NiIr (Pm-3m), keeping the IrAl lattice; WC; density of states within about 0.2 eV of the Fermi level: 1.395 states/eV per atom; mean Fermi velocity: 3.548 10⁵ m/s; largest spin moment on one atom: 0.000 μB
GaB3N4 (P-43m); DFT-LDA; mean electron mass: 0.51 m_e
AlCd2AuSe4 (I-42m); DFT (PBEsol) (remark: without LO-TO splitting); top optical phonon: 336 cm-1
Cd2CaSb2 (P-3m1), external pressure of 4 GPa; PET-OMAD-S (machine-learned potential); volume: 25.7 Å³/atom; vs experimental value: Cd2CaSb2 (P-3m1) at ambient pressure: volume = 28.44 Å³/atom (diffraction)
AlIn6N6Sb (R3m); HSE06 hybrid DFT; volume: 16.9 Å³/atom
stannite-type SnHgCu2S4; DFT (PBEsol); energy of formation: -0.34 eV/atom
VSeCl (P21/m); r²SCAN+D3(BJ) (remark: doubtful: it relaxed to a cell whose proportions differ from the given one's by over 8%); net moment: 0.67 μB/atom
half-Heusler MgPtSb (F-43m), +1% biaxial strain in the (110) plane; HSE12s; volume: 20.7 Å³/atom